| formula | space group | case | functional | remark | result | experiment |
|---|---|---|---|---|---|---|
| AuBa2N | R-3m, No. 166 | - | r2SCAN | - | formation energy -0.71 eV/atom | - |
| AgAu3Sn3 | Cm, No. 8 | - | LAK | - | density of states within about 0.2 eV of the Fermi level 0.339 states/eV per atom | - |
| Hf2Zr2S5Se3 | Pm | - | HSE06+D3 | - | calculated smallest direct gap 1.289 eV | - |
| delafossite CuLaO2 | R-3m, No. 166 | (11-20) plane strained biaxially by -1.5% | vdW-DF | doubtful | hole mass (harmonic mean over directions) 2.117 m_e | - |
| O3S | P-42_1c, No. 114 | under 2 GPa | r²SCAN+D3(BJ) | - | calculated smallest direct gap 6.278 eV | - |
| O3PbSn | C2/m, No. 12 | - | HSE06 | - | calculated band gap 3.06 eV | O3PbSn (Fd-3m): band gap 2.8 eV (powder, UV-vis diffuse reflectance) |
| AgGaP2S5Se | P1, No. 1 | - | r²SCAN+D3(BJ) | - | formation energy -0.43 eV/atom | - |
| Ga2MnO8Sb | Cmmm, No. 65 | - | TM | - | density of states within about 0.4 eV of the Fermi level 0.267 states/eV per atom; spin polarisation near the Fermi level 68.32 %; largest spin moment on one atom 2.369 μB | - |
| Hg2Pb3S3Te2 | I-4m2, No. 119 | - | r2SCAN | - | formation energy -0.27 eV/atom | - |
| Se2Ti | P6_3mc, No. 186 | (0001) plane strained biaxially by -0.8% | r²SCAN+D3(BJ) | - | density of states within about 0.2 eV of the Fermi level 0.267 states/eV per atom; energy relative to the unstrained cell 1.623 meV/atom; mean in-plane stress, positive in tension -1.182 GPa | - |
| Hg3S4Sn | P-43m, No. 215 | (001) plane strained biaxially by -1% | PBEsol | doubtful: the gap is so narrow that the bands may be inverted | electron effective mass 0.29 m_e | - |
| As2PTa2 | Cm, No. 8 | - | r2SCAN | - | mean distance from the Ta site to its 6 nearest neighbours 2.574 Å | - |
| C6HfSi2Ta3 | P3m1, No. 156 | - | MS-PBEl | - | volume 13.2 Å³/atom | - |
| AgO5Se2 | C2/c, No. 15 | - | LDA | doubtful: it includes the strain energy of another functional's geometry | formation energy -0.60 eV/atom | - |
| Co2CuTi3 | P-3m1, No. 164 | - | PBEsol | - | formation energy -0.29 eV/atom | - |
| Ru2CoSi | F-43m | - | LDA | - | density of states within about 0.2 eV of the Fermi level 1.575 states/eV per atom; mean Fermi velocity 1.908 10⁵ m/s; spin polarisation near the Fermi level -27.59 %; largest spin moment on one atom 1.340 μB | - |
| AsBiPbSe5 | P-1, No. 2 | - | AM05 | - | hole mass (harmonic mean over directions) 0.724 m_e | - |
| Fe6PdPt | Fm-3m, No. 225 | +1.5% [001] uniaxial strain, lateral dimensions fixed | MACE-MPA-0 (machine-learned potential) | - | energy relative to the unstrained cell 1.577 meV/atom; uniaxial stress, positive in tension 2.627 GPa | - |
| AsAl3N3Sb | Cm | on the lattice of InAl3N3Sb | HSE06 | - | density of states within about 0.2 eV of the Fermi level 0.056 states/eV per atom | - |
| BrCl2Cs | P6_3/mmc, No. 194 | (0001) plane strained biaxially by +1% | PBEsol | - | calculated smallest direct gap 2.594 eV | - |
| SrLi2SiTe4 | I222 | - | r2SCAN | - | volume 30.3 Å³/atom | - |
| Fe2IrZn | Cmmm | spins up-up-down | LDA | - | calculated band gap 0.00 eV | - |
| AlGa5P2Sb4 | C2, No. 5 | (001) plane strained biaxially by -2.4% | B1WC | - | calculated smallest direct gap 1.225 eV | - |
| Al2Ga2N5Sc | C2, No. 5 | - | MACE-MPA-0 (machine-learned potential) | - | formation energy -1.07 eV/atom | - |